Calculated properties

## scheelite ScVO4, Nb_V defect, 1 in 8
r²SCAN results
lattice parameter a: 4.877 Å
lattice parameter c: 10.60 Å
mean dopant–neighbour distance over the 4 closest atoms: 1.864 Å
relative variation of the volume per atom: 0.857 %

## Cd3HgTe4 (I-42m, #121), Sb_Cd defect (site 2 of 2), 1 in 15
GGA-PBEsol results
remark: doubtful
substitutional energy: 2.06 eV

## Ru7Co3 (P-6m2, #187), Ga_Co defect (site 2 of 2), 16.7% Ga
r²SCAN results
lattice parameter a: 2.687 Å
lattice parameter c: 20.74 Å
mean dopant–neighbour distance over the 12 closest atoms: 2.659 Å
relative variation of the volume per atom: 1.204 %

## (100) In2GaAsSb2 surface (I-4m2, #119), 8.8 Å film
HSE results
computed minimum direct band gap: 1.183 eV

## orthorhombic WP2, Se_W defect, 1 in 12
mBEEF results
remark: doubtful: it includes the strain energy of another functional's geometry
substitutional energy: 4.15 eV

## orthorhombic LaLuO3, P_O defect (4-fold site), 1 in 24
GGA-PBEsol results
computed widest DOS gap near the Fermi level EF: 2.734 eV
computed HOMO-LUMO gap: 0.250 eV
experiment: LaLuO3 (Pnma): optical gap 5.6 eV (at an unstated temperature, on a single crystal)

## Y6PdCu5 (Cmmm, #65)
r²SCAN results
cell volume per atom: 20.9 Å3/atom

## Sc3Te (Cmcm, #63)
r²SCAN results
electronic density of states near the Fermi level (within about 0.4 eV): 1.035 states/eV per atom
G_Hill: 38.29 GPa
VRH-averaged elastic modulus E: 96.94 GPa
Poisson's ratio νH in the Hill approximation: 0.266
vL (polycrystal): 5.112 km s⁻¹
S-wave velocity of the polycrystalline material: 2.886 km s⁻¹

## Fe5Co3 (R-3m), Ru substituting for Fe (next to 5 Co and 3 Fe), 1 in 20
PET-OMat-S (machine-learned potential) results
substitutional energy: 0.86 eV

## Sc4BiTe2Se (P2/m, #10), I_Se defect, 1 in 4
LDA results
remark: doubtful: it includes the strain energy of another functional's geometry
substitutional energy: 1.60 eV

## ZrTiCoNiGe2 (Pm, #6)
PET-OMat-S (machine-learned potential) results
S-wave velocity of the polycrystalline material: 3.162 km s⁻¹
Debye temperature ΘD from the average sound velocity: 427.1 K

## Sc2S3 (C2/c, #15)
HSE results
cell volume per atom: 21.2 Å3/atom

## Zr4N3 (P-1, #2), O_N defect (site 1 of 2), 1 in 12
GGA-PBEsol results
substitutional energy: -1.40 eV

## Ta5BGe3 (P63/mcm, #193), neutral V_Ta defect (17-fold site), 36-atom cell
HSE results
electronic density of states near the Fermi level (within about 0.4 eV): 0.335 states/eV per atom

## NiCuIn4 (P4/mmm, #123)
LDA results
electronic density of states near the Fermi level (within about 0.2 eV): 0.361 states/eV per atom

## InGa2AlSb4 (I-4, #82), neutral Sb_Al defect, 32-atom cell
r²SCAN results
average outward displacement of the defect's nearest neighbors: 0.245 Å
maximum host-atom displacement: 0.245 Å

## TaTi2Sn2Se10 (C2/m, #12), freestanding sheet, 2 layers
HSE06+D3(BJ) results
work function: 5.42 eV

## Ga5AlSb6 (Pmm2, #25), Sn_Ga defect (site 2 of 3), 1 in 10
GGA-PBEsol results
remark: doubtful
substitutional energy: 0.70 eV

## (010) BaMnF4 surface (Cmc21, #36), 7.5 Å film
r²SCAN results
remark: not the ground state
electron affinity: 1.69 eV

## Ge5Si2 (Cm), B substituting for Si (site 3 of 4), 1 in 12
r²SCAN results
lattice parameter a: 6.815 Å
length of lattice vector b: 3.934 Å
lattice parameter c: 22.57 Å
mean dopant–neighbour distance over the 4 closest atoms: 2.131 Å
relative variation of the volume per atom: -2.065 %

## YUBi2 (P4/mmm)
HSE results
cell volume per atom: 32.0 Å3/atom

## Pd6Zn2B, (111) thin film, about 9 Å thick (on the ordered crystal's own axes)
v2-sregTM results
work function: 4.82 eV

## ZrW2MoSe8 (Pmm2)
rev-vdW-DF2 results
spectral reflectance at 589 nm: 40.74 %
index of refraction at 589 nm: 4.316
extinction coefficient k at 589 nm: 0.935
index of refraction at 193 nm: 1.648
extinction coefficient k at 193 nm: 2.223

## (100) Pt2Pd4In surface (C2/m, #12), 8.6 Å film
mBEEF results
work function: 4.89 eV